Computed values

Crystal & Symmetry & Case & Method & Remark & Theoretical band gap E$_{g}$ [eV] & experimental value \\
\hline
CoAgCuAl & I-4m2 & +2% biaxial strain in the (001) plane, other dimensions held & DFT (PBEsol) & - & 0.00 & - \\
Sn$_{2}$Ge$_{2}$Se$_{3}$Te & Pm & - & HSE06 hybrid DFT & - & 0.84 & - \\
TiTaCo$_{6}$ & P4/mmm & -2% uniaxial strain along [100] & DFT (PBEsol) & - & 0.00 & - \\
YSc$_{2}$GaN$_{4}$ & R3m & on the lattice of YSc2InN4 & HSE06+D3(BJ) & - & 1.68 & - \\
monoclinic cesium bisulfate & - & - & HSE06@PBE & - & 7.19 & - \\
CaGaGeH & P3m1 & +1% biaxial strain in the (0001) plane & DFT-LDA & - & 0.19 & - \\
rutile hafnia & - & +3.6% biaxial strain in the (001) plane, other dimensions held & DFT (PBE) & - & 3.72 & unstrained HfO2 (phase not stated): band gap 5.5 eV (approximate) \\
Cu2CdZnO4 & P4/mmm & - & WC & - & 0.00 & - \\
scandia & R-3c & at 2 GPa & HSE06 hybrid DFT & - & 6.09 & Sc2O3 (Ia-3) at ambient pressure: band gap 5.7 eV \\
V6PtPd & P4/mmm & - & PW91 & - & 0.00 & - \\
InGa2PAs2 & Imm2 & - & GW (G₀W₀@PBE) & - & 0.89 & - \\
Au$_{4}$NBr & P-43m & - & HSE06 hybrid DFT & - & 1.85 & - \\
α-Ga2O3 & R-3c & +2% biaxial strain in the (0001) plane & HSE06@PBE & - & 3.99 & unstrained Ga2O3 (α, corundum, R-3c): band gap 5.1 eV \\
OsSbSe & P2$_{1}$/c & - & mBJ & - & 1.31 & - \\
cubic strontium manganite & - & - & LDA (VWN) & not the ground state & 0.00 & SrMnO3 (4H hexagonal perovskite, P63/mmc): band gap 2.5 eV (film, UV-Vis transmission) \\
AsB$_{3}$O$_{6}$ & C2 & +2% uniaxial strain along [001] & HSE06@PBE & - & 6.03 & - \\
zirconium silicon telluride & P4/nmm & -2% uniaxial strain along [110] & HSE06 hybrid DFT & - & 0.00 & - \\
TiFeH$_{2}$ & Pmma & - & PW91 & - & 0.00 & - \\
LiBiCl$_{4}$ & - & atomically thin sheet & RPBE+D3 & - & 2.99 & - \\
CuNi & P-6m2 & at 7.5 GPa & LDA (VWN) & - & 0.00 & - \\
LiAg2H6 & P321 & -3% biaxial strain in the (10-10) plane & DFT (PBEsol) & - & 0.00 & - \\
Ge2SeTe & P4/mmm & at 1.5 GPa & AM05 & - & 0.00 & - \\
wurtzite copper(I) chloride & - & - & PBE0 & - & 2.45 & CuCl (sphalerite, F-43m): band gap 3.4 eV (4.2 K, direct) \\
boron subphosphide & R-3m & -1% biaxial strain in the (10-10) plane & HSE06@PBE & doubtful: the step to a band edge, which was taken from another method's bands, may not hold here & 3.43 & unstrained B6P (R-3m): band gap 3.3 eV (300 K, indirect) \\
Ca$_{2}$PbSn$_{5}$ & Pmmm & +3% shear strain between [100] and [001] & DFT (PBE) & - & 0.00 & - \\
GaAlPSb & P3m1 & +3% biaxial strain in the (0001) plane, other dimensions held & PBE+D3 & - & 0.00 & - \\
Ag2TaNbO6 & C2 & - & HSE06@PBE & doubtful: the cells may differ in a second way, such as a distortion that only some of them made, so their differences needn't come from the stated change & 3.15 & - \\
Mo6CuPt & Pm-3 & - & DFT (PBE) & - & 0.00 & - \\
Sn$_{3}$SSe$_{5}$ & - & atomically thin sheet & DFT (PBEsol) & - & 0.76 & - \\
PbSnCSe & R3m & - & rev-vdW-DF2 & - & 0.16 & - \\
HfZrO4 & P4/mmm & - & LDA (VWN) & - & 3.19 & - \\
lead indium niobate & Pmm2 & on the lattice of Pb2InVO6 & HSE06 hybrid DFT & - & 3.22 & - \\